| Compound | Space group | Case | Theory | Remark | Result | experiment |
|---|---|---|---|---|---|---|
| MgTl3 | Pm-3m | - | r²SCAN | - | density 9.74 g/cm³; formation energy with respect to competing phases 67 meV/atom; cohesive energy Ec 1.95 eV per atom; electronic density of states at the Fermi level N(EF) 0.42 per eV per atom | - |
| NaBe2(BO3)F2 | Cc | - | r²SCAN+rVV10 | - | low-frequency dielectric constant 5.8 | - |
| C15 LaAl2 | - | - | PBEsol | - | density 4.89 g/cm³; electronic density of states at the Fermi level N(EF) 0.66 per eV per atom | density 4.74 g/cm³ (X-ray density) |
| RhI3 | P-1 | - | r²SCAN+rVV10 | - | V/N 31.9 Å3/atom | - |
| As1 Bi1 O3 | P21/c, #14 | - | HSE06+D3 | - | V/N 15.0 Å3/atom | - |
| double perovskite Ba2YBiO6 | Fm-3m | - | r²SCAN | - | m*_DOS,e 1.08 m₀; smallest principal value of the conduction-band effective mass tensor 0.51 m₀; heaviest principal electron mass 0.51 m₀; energy separation to the next conduction band at the CBM 3.95 eV; m*_DOS,h 7.23 m₀; hole effective mass in the lightest direction 2.20 m₀ | - |
| VH2BO5 | P-1 | - | HSE06 | - | computed minimum direct energy gap 4.10 eV | - |
| indium aluminum nitride (InAl2N3) | Cmc21, #36 | - | r²SCAN+rVV10 | - | V/N 11.8 Å3/atom | - |
| Ca1 H1 Nb1 O4 | P21, #4 | - | r²SCAN | - | ΔEf -2.71 eV per atom | - |
| Bi3 Cl3 O2 S1 | P4mm, #99 | start: r²SCAN | GW (G₀W₀@r²SCAN) | - | computed VBM–CBM gap 1.76 eV | - |
| ZrNBr | P4/mmm | - | r²SCAN+rVV10 | - | V/N 21.4 Å3/atom | ZrNBr (Pmmn): volume 21.37 Å³/atom (diffraction) |
| NaBeN | P4/nmm | carriers: electrons | PBEsol, with HSE06's band energies | - | n-type density-of-states effective mass from HSE06 bands 0.56 m₀ | - |
| ZrTa2Tc3 intermetallic | P4/mmm, #123 | - | r²SCAN | - | ΔEf -0.53 eV per atom | - |
| Tb2Rh3In intermetallic | R-3m, #166 | - | r²SCAN | 4f moments left out | total magnetic moment per atom 0.00 μ_B/atom | - |
| platinum fluoride (PtF4) | Fdd2, #43 | - | r²SCAN+rVV10 | - | V/N 12.3 Å3/atom | volume 12.71 Å³/atom (293 K, diffraction) |
| C3 Ca3 Cl2 | Cmcm, #63 | - | r²SCAN | - | density 2.55 g/cm³; formation energy with respect to competing phases -48 meV/atom; cohesive energy Ec 5.21 eV per atom | - |